At the r2SCAN+D4 level, Si3I3Br4 (P-1) shows a calculated energy gap of 2.78 eV.
According to r2SCAN+rVV10, Sn3(PO4)Br3 (R3) has a calculated energy gap of 3.35 eV.
According to DFT-r2SCAN, ScPt2Si (Pnma) has a calculated energy gap of 0.00 eV.
According to DFT-r2SCAN, Nb2Co2GaSb (I-42d) has a calculated energy gap of 0.98 eV.
According to r2SCAN+U, Ba2CrF6 (barium chromium fluoride) (Pmmm) has a calculated energy gap of 2.96 eV.
According to DFT-r2SCAN, CsLaIrH5 (cesium lanthanum iridium hydride) (P4/nmm) has a calculated energy gap of 0.21 eV.
At the DFT-HSE06 level, Li5CuO3 (C2/m) shows a calculated energy gap of 3.17 eV.
According to GW (G₀W₀@r2SCAN), the Cs-Au compound CsAu (Pm-3m) (start: r²SCAN) has a calculated energy gap of 2.27 eV. Experimentally, CsAu (Pm-3m) has an optical gap of 2.6 eV (optical absorption).